Simulation summary

crystal; symmetry; system; measured; functional; remark; highest zone-center phonon [cm-1]
InCl; Cmcm; -; -; DFT (LDA); without LO-TO splitting; 142
tetrataenite (NiFe); -; -3% biaxial strain in the (001) plane; -; DFT-PBEsol; without LO-TO splitting; 303
ordered Mg₀.₄Zn₀.₆Se; No. 160; -; -; MACE-MPA-0 (machine-learned potential); without LO-TO splitting; 306
BaPTe3; P21/c; -; -; MACE-MPA-0 (machine-learned potential); without LO-TO splitting; 382
MgSiP₂; No. 33; on the lattice of MgSiAs2; -; DFT-PBEsol; without LO-TO splitting; 434
In₃AsSb₂; No. 119; -; -; DFT-PBEsol; without LO-TO splitting; 194
w-BN; -; +2.4% biaxial strain in the (0001) plane, other dimensions held; unstrained BN (hexagonal, P63/mmc): highest zone-centre phonon = 1370 cm⁻¹ (Lorentz oscillator parameters from literature infrared data); DFT-PBE; without LO-TO splitting; 1081
V₆PtPd; No. 200; -; -; MACE-MPA-0 (machine-learned potential); without LO-TO splitting; 203
Ga₂Al₂GeO₈; No. 8; -; -; SevenNet-l3i5 (machine-learned potential); without LO-TO splitting; 811
LiAg₂AsO₄; No. 121; -; -; SevenNet-l3i5 (machine-learned potential); without LO-TO splitting; 715
zinc-blende HfC; No. 216; +1.2% uniaxial strain along [111]; -; SevenNet-l3i5+D3(BJ) (machine-learned potential); without LO-TO splitting; 484
MgLa6Al; P4/mmm; -; -; r2SCAN+D3(BJ)-ATM; without LO-TO splitting; 188
beta-GaTe; -; -; GaTe (P63/mmc): highest zone-centre phonon = 287 cm⁻¹ (by Raman spectroscopy, on a film); PBE+D3(BJ); without LO-TO splitting; 287
MnTiP2; P-3m1; -; -; PET-OMat-S (machine-learned potential); without LO-TO splitting; 361
ordered Ta₀.₅Nb₀.₅N; No. 174; -; -; PET-OMat-S (machine-learned potential); without LO-TO splitting; 660
In₂Ga₂SeTe₃; No. 42; -; -; PET-MAD-S 1.6 (machine-learned potential); without LO-TO splitting; 250
ZrSnH₄; No. 166; -; -; MACE-MPA-0 (machine-learned potential); without LO-TO splitting; 1334
AlBNAs; No. 160; -2.25% biaxial strain in the (0001) plane; -; DFT-PBEsol; without LO-TO splitting; 834
PbSi₅C₄Ge₂; No. 156; -; -; SevenNet-0 (machine-learned potential); without LO-TO splitting; 830
BiSb₃Se₂Te₄; No. 160; -; -; PET-OMat-S+D3(BJ) (machine-learned potential); without LO-TO splitting; 175
Ba2GaTaO6; P4/mmm; -; -; PET-OMAD-S (machine-learned potential); without LO-TO splitting; 691
In2GaPAs2; Imm2; +1.5% biaxial strain in the (100) plane; -; DFT (r2SCAN); without LO-TO splitting; 316
RbCuMgF4; P4/mmm; -; -; DFT-PBEsol; without LO-TO splitting; 552
2H delafossite CuAlO₂; -; -; CuAlO2 (delafossite, R-3m): highest zone-centre phonon = 767 cm⁻¹ (powder, Raman spectroscopy); DFT-PBEsol; without LO-TO splitting; 834